First-principles data

- LaPtGe2Sn (I4mm): HSE06 (remark: without LO-TO splitting) highest phonon wavenumber at q = 0 (without LO–TO splitting) 223 cm-1
- CaH4S2Br2 (C2/m): AM05 (remark: without LO-TO splitting) highest phonon wavenumber at q = 0 (without LO–TO splitting) 2486 cm-1
- Sr4PBiO (I4mm): PBEsol (remark: without LO-TO splitting) highest phonon wavenumber at q = 0 (without LO–TO splitting) 317 cm-1
- nickel oxide (P42/mmc): HSE06 (remark: without LO-TO splitting) highest phonon wavenumber at q = 0 (without LO–TO splitting) 764 cm-1; vs lab value: NiO (R-3m): highest zone-centre phonon = 398.6 cm⁻¹ (295 K, infrared reflectivity)